Formula, Space group, Case, Method, Remark, Result, experiment
SnSe, Cmcm, -, r²SCAN+rVV10, -, area-normalized exfoliation energy 31.2 meV Å⁻²; E_exf 140 meV atom⁻¹; ionization potential (IP) of the isolated layer 4.48 eV; E_vac − E_CBM (monolayer) 3.26 eV, -
WZn2O4, C2/c, "fluorine-on-oxygen substitution (FO), site 8f at 0.15 0.29 0.68", r²SCAN with HSE06 band edges, further charges may be stable, ε(0/+1) − Ev 0.82 eV; Ec − ε(0/+1) 1.05 eV; ε(-1/0) − Ev 1.01 eV; Ec − ε(-1/0) 0.86 eV, -
ZrNbSe4, C2/m, -, r²SCAN+rVV10, -, average volume per atom 23.7 Å^3/atom, -
Pd6MnTi, P4/mmm, "(112)-oriented surface, terminated by Pd6MnTi over Pd6MnTi", r²SCAN, -, local magnetic moment of the topmost Mn atoms 4.32 μB, -
HfLiRbS3, Cmcm, rubidium vacancy (VRb), r²SCAN with HSE06 band edges, further charges may be stable, PL band width W(300 K) for electron capture by the 0 state 0.59 eV, -
tysonite lanthanum fluoride, P-3c1, "(10-11)-oriented surface, terminated by F over half a layer of F, half a layer of F and La, from the bulk band edges", HSE06, -, ionization potential 9.89 eV, "LaF3 (P-3c1): ionisation energy 11.7 eV (film, ultraviolet photoemission threshold)"
AlAgTeSe, Cc, "(110)-oriented surface, terminated by Ag over Te and Ag, from the bulk band edges", HSE06, -, electron affinity χ 3.54 eV, -
ZnGe0.357Si0.643As2, I-42d, random alloy, r²SCAN, -, energy of mixing 0.9 meV atom⁻¹; regular-solution interaction parameter 0.016 eV per shared site; density ρ 4.93 g cm⁻³; volume in excess of the Vegard's law prediction 0.0 %, -
Sc2CdSe4, Fd-3m, selenium-on-cadmium antisite defect (SeCd), r²SCAN+rVV10 with HSE06 band edges, further charges may be stable, zero-phonon energy for electron capture at a centre of charge +1 1.14 eV; E_rel (e⁻ capture at q = +1) 0.41 eV; avg. phonon energy (e⁻ capture at q = +1) 21 meV; Huang–Rhys factor (lower bound) for electron capture in the +1 charge state 19.2; classical electron capture barrier for charge state +1 0.32 eV; emission peak energy for radiative electron capture in charge state +1 0.73 eV, -
wurtzite ZnO, P63mc, In on Zn's site next to a vacancy of Zn, PBE0, -, ε(0/+1) − Ev 0.79 eV; ε(-1/0) − Ev 1.17 eV, -
CoMo2B2, Immm, "(001)-oriented surface, terminated by half a layer of CoB2 over Mo", r²SCAN, -, outward displacement of the outermost B atoms relative to the slab centre -0.26 Å; outward displacement of the outermost Co atoms relative to the slab centre -0.04 Å, -
Ir2Ca2B, Immm, "neutral boron vacancy (VB), B-rich", r²SCAN, -, defect formation enthalpy ΔHf 2.43 eV, -
As2SO6, P21212, "chlorine-on-oxygen substitution (ClO), site 4c at 0.12 0.09 0.37, in the growth that favours it most", r²SCAN+rVV10 with HSE06 band edges, -, energy of defect formation with the Fermi level at the gap centre 1.22 eV, -
AuLaBaTeSe2, Cmcm, nitrogen-on-tellurium substitution (NTe), HSE06, -, ε(-1/0) − Ev 0.03 eV; Ec − ε(-1/0) 1.74 eV, -
SrAg2Sn2, I4/mmm, "(103) surface, ending in Ag over Sn", r²SCAN, -, WF 3.84 eV, -
α-potassium gadolinium tungstate, -, "(110)-oriented surface, terminated by 3 O over W2O2, from the bulk band edges", HSE06, -, ionization potential 7.13 eV, -
InGa7N8, Cm, "N on Ga's site, site 4b at 0.34 0.25 0.17, in equilibrium with the phases into which the crystal would decompose", r²SCAN with HSE06 band edges, further charges may be stable, energy of defect formation with the Fermi level at the gap centre 6.28 eV, -
orthorhombic lanthanum ferrite, -, -, r²SCAN+U, -, average volume per atom 12.2 Å^3/atom, "volume 12.14 Å³/atom (275 K, diffraction)"
V2YLaO8, I-4m2, "(100)-oriented surface, terminated by 2 O over LaYV2O4, from the bulk band edges", r²SCAN, -, electron affinity χ 4.36 eV, -
MgS2O7, P-1, "neutral S vacancy, site 2i at 0.0 0.64 0.27, S-rich", r²SCAN, -, defect formation enthalpy ΔHf 8.18 eV, -
Ir3Cr, Pm-3m, "(111)-oriented surface, terminated by Ir3Cr over Ir3Cr", r²SCAN, -, local magnetic moment of the topmost Ir atoms 0.40 μB; local magnetic moment of the topmost Cr atoms 2.97 μB, -
Al2GaN3, Cc, "aluminum interstitial (Al(i)), in the growth that favours it most", r²SCAN with HSE06 band edges, -, energy of defect formation with the Fermi level at the gap centre 5.67 eV, -
Cu2O, Pn-3m, Cl on O's site next to Zn on Cu's site, r²SCAN, -, ε(0/+1) − Ev -0.08 eV, -
Y2O3, -, "Y migration by the vacancy mechanism, bixbyite, charge -3", HSE06, not checked against measurements, "Em (shortest jump, 3.52 Å) 2.97 eV", -
RuFe2Sr3O9, P-3m1, "(01-12)-oriented surface, terminated by half a layer of O over SrFeO, 2 O and SrFeO and, on the other side, terminated by half a layer of O over SrRuO", r²SCAN, -, avg. surface energy γs 1.12 J/m²; isotropic part of the mean tensile surface stress 1.4 N/m, -
C8H9CoNO6, P-1, "(010)-oriented surface, terminated by H over H, O and H, from the bulk band edges", r²SCAN+rVV10, -, electron affinity χ 2.87 eV, -
VLaGe3, P63/mmc, "(10-11)-oriented surface, terminated by half a layer of Ge over Ge", r²SCAN, -, WF 4.23 eV, -
zinc cyanamide (ZnCN2), I-42d, "(310)-oriented surface, terminated by Zn over N, half a layer of C2N4, C, Zn, N and Zn, from the bulk band edges", HSE06, -, electron affinity χ 1.78 eV, -
PrSbTe, P4/nmm, "(100)-oriented surface, terminated by half a layer of PrSbTe over PrSbTe", r²SCAN+rVV10, -, direction-averaged surface stress (tensile positive) 0.8 N/m, -
wolframite-type magnesium molybdate, -, "magnesium vacancy (VMg), in the growth that favours it most", r²SCAN with HSE06 band edges, further charges may be stable, formation energy at the VBM for charge state +4 -0.13 eV; formation energy at the VBM for charge state +3 -0.02 eV; formation energy at the VBM for charge state +2 0.84 eV; formation energy at the VBM for charge state +1 2.44 eV; formation energy at the VBM for charge state 0 4.16 eV; formation energy at the VBM for charge state -2 6.45 eV, -
LaRh2ZnSi, P4/nmm, "(101) surface, ending in half a plane of La over RhZn", r²SCAN, -, specific surface energy 1.50 J/m², -
NiZnP4O12, C2/c, "(001)-oriented surface, terminated by O over O and O and, on the other side, terminated by 2 O over O", r²SCAN+U, -, avg. surface energy γs 0.88 J/m²; filled surface-state level above Ev 0.93 eV; onset of empty surface states below the bulk CB edge 0.93 eV; isotropic part of the mean tensile surface stress -0.1 N/m, -